{"formula": "monoclinic indium gallium oxide (InGa3O6)", "sg": "No. 8", "case": "+1.6% [001] uniaxial strain", "xc": "PBE", "remark": "doubtful: the differences between the cells may be largely numerical noise or rounding", "mean electron effective mass [m_e]": 0.20}
{"formula": "MgZn5S4Te2", "sg": "P3m1", "case": "+4.5% biaxial strain in the (0001) plane, other dimensions held", "xc": "PBEsol", "remark": "doubtful: the gap is so narrow that the bands may be inverted", "hole mass (harmonic mean over directions) [m_e]": 0.295}
{"formula": "NiTeSe", "sg": "P3m1", "case": "+1% uniaxial strain along [0001]", "xc": "PW91", "density of states within about 0.2 eV of the Fermi level [states/eV per atom]": 0.486, "mean Fermi velocity [10⁵ m/s]": 5.169, "energy relative to the unstrained cell [meV/atom]": 0.202, "uniaxial stress, positive in tension [GPa]": 0.431}
{"formula": "rhombohedral ScSb5O12", "sg": "No. 166", "xc": "PBE", "mean electron effective mass [m_e]": 1.23}
{"formula": "A15 Mo3Si", "sg": "Pm-3n", "case": "-3% biaxial strain in the (110) plane", "xc": "PBEsol", "energy relative to the unstrained cell [meV/atom]": 41.56, "mean in-plane stress, positive in tension [GPa]": -15.92}
{"formula": "trigonal lead tin carbide (PbSn2C3)", "sg": "No. 156", "xc": "PET-OMat-S (machine-learned potential)", "shear modulus (Hill average) [GPa]": 76.07, "Young's modulus (Hill average) [GPa]": 184.2, "elastic constant C11 [GPa]": 223.6, "elastic constant C12 [GPa]": 54.15, "elastic constant C13 [GPa]": 39.81, "elastic constant C33 [GPa]": 239.5}
{"formula": "indium arsenide (InAs)", "case": "-1.6% (001) biaxial strain", "xc": "GFN1-xTB (tight binding)", "energy relative to the unstrained cell [meV/atom]": 1.980, "mean in-plane stress, positive in tension [GPa]": -0.725}
{"formula": "Gd4CoPb8", "sg": "Pmm2", "xc": "PBE+U", "lattice constant a [Å]": 4.618, "lattice constant b [Å]": 4.622, "lattice constant c [Å]": 17.09}
{"formula": "Hf2TiC3", "sg": "P2/m", "case": "-2.4% biaxial strain in the (001) plane", "xc": "PBEsol", "computed band gap [eV]": 0.00}
{"formula": "cubic Ag4In7Sn intermetallic", "sg": "No. 215", "xc": "MACE-MPA-0 (machine-learned potential)", "shear modulus (Hill average) [GPa]": 12.35, "Young's modulus (Hill average) [GPa]": 33.82, "elastic constant C11 [GPa]": 60.10, "elastic constant C12 [GPa]": 34.86, "elastic constant C44 [GPa]": 12.17}
{"formula": "Cu2SiO4", "sg": "I41/amd", "xc": "PBEsol", "volume [Å³/atom]": 10.6}
{"formula": "ZrCl3", "sg": "P63/mcm", "case": "-0.75% uniaxial strain along [1-100]", "xc": "PBE+D3(BJ)", "mean transverse strain [%]": 0.110}
{"formula": "rhombohedral SnGeSi6", "sg": "No. 160", "case": "pressure: 2 GPa", "xc": "PBE", "change in volume [%]": -2.480}
{"formula": "molybdenum tungsten selenide (MoW3Se8)", "case": "ultrathin sheet, +3% in-plane biaxial strain", "xc": "LAK", "electron affinity [eV]": 4.14}
{"formula": "trigonal Sn2TiSSe5", "sg": "No. 156", "case": "+3% [11-20] uniaxial strain", "xc": "HSE03", "computed smallest direct gap [eV]": 0.689}
{"formula": "GaInN2", "sg": "P3m1", "case": "at 0.5 GPa", "xc": "B3LYP", "computed band gap [eV]": 1.53, "experiment": "In0.5Ga0.5N (alloy, wurtzite, P63mc): band gap 1.75 eV (film, 295 K, optical absorption)"}
{"formula": "rhombohedral AlAg intermetallic", "sg": "No. 166", "xc": "AM05", "volume [Å³/atom]": 16.2}
{"formula": "orthorhombic cobalt ruthenium silicide (Co3RuSi8)", "sg": "No. 65", "xc": "PBEsol", "volume [Å³/atom]": 13.1}
{"formula": "ZrTa2WC4", "sg": "Cmmm", "case": "+2% biaxial strain in the (010) plane", "xc": "PBE", "lattice constant a [Å]": 6.487, "lattice constant b [Å]": 8.936, "lattice constant c [Å]": 3.245, "density [g/cm³]": 12.10, "mean distance to the nearest neighbour [Å]": 2.223, "shortest distance from C to its first shell of neighbours [Å]": 2.190}
{"formula": "SnYSbTe4", "case": "sheet, on the lattice of SnBiSbTe4", "xc": "PBEsol", "mean electron effective mass [m_e]": 0.22}
{"formula": "pyrochlore bismuth stannate", "sg": "No. 227", "xc": "PBE+D3", "mean electron effective mass [m_e]": 0.40}
{"formula": "tetragonal Ag6ZnIn intermetallic", "sg": "No. 123", "xc": "PET-MAD-S 1.6 (machine-learned potential)", "formation energy [eV/atom]": -0.02}
{"formula": "tetragonal Ni6InSn intermetallic", "sg": "No. 123", "xc": "MACE-MPA-0 (machine-learned potential)", "remark": "without LO-TO splitting", "highest zone-center phonon frequency [cm-1]": 236}
{"formula": "monoclinic NbAlAs2Br2", "sg": "No. 10", "xc": "LDA", "density of states within about 0.2 eV of the Fermi level [states/eV per atom]": 0.519}